Calculated properties

| compound | space group | case | method | remark | result | measured |
|---|---|---|---|---|---|---|
| Ga$_2$CS | I$\bar{4}$2d, No. 122 | (100)-plane biaxial strain: -1.2% | DFT-r2SCAN | - | ρ 4.895 g/cm^3; lattice strain perpendicular to the (100) planes 1.065 % | - |
| Ga$_2$SbP | P$\bar{4}$m2, No. 115 | - | DFT-r2SCAN | - | mixing energy relative to GaP and GaSb in the F$\bar{4}$3m structure 78.98 meV atom⁻¹ | - |
| cotunnite-type CaF$_2$ | - | - | DFT-r2SCAN | - | ρ 3.522 g/cm^3; average nearest-neighbor distance 2.310 Å; cell parameter a 5.927 Å; b 3.563 Å; c 6.972 Å; shortest distance between calcium and a neighbouring atom 2.288 Å | a = 6.018, b = 3.614, c = 7.023 Å (single crystal, single-crystal X-ray diffraction, on the paper's own axes); CaF2 (CaF2 type, Fm-3m): density = 3.18 g/cm³ |
| CdGaAsS | R3m | +2% biaxial strain in the (0001) plane | HLE17 | - | calculated E$_g$^dir 0.732 eV | - |
| ScGaAl$_2$N$_4$ | P$\bar{4}$2m, No. 111 | (001)-plane biaxial strain: +1% | DFT-r2SCAN | - | lattice strain perpendicular to the (001) planes -1.226 % | - |
| Ta$_2$Zr$_2$VN$_5$ | P$\bar{6}$m2, No. 187 | - | DFT-PBEsol | without LO-TO splitting | ω$_{max}$(Γ) 621 cm⁻¹ | - |
| CsIrSe$_2$ | R3m, No. 160 | - | DFT (LDA) | doubtful: it includes the strain energy of another functional's geometry | heat of formation -0.63 eV atom⁻¹ | - |
| In$_2$Al$_2$P$_3$Sb | R3m, No. 160 | (11$\bar{2}$0)-plane biaxial strain: +2% | DFT-HSE06 | without LO-TO splitting | ω$_{max}$(Γ) 425 cm⁻¹ | - |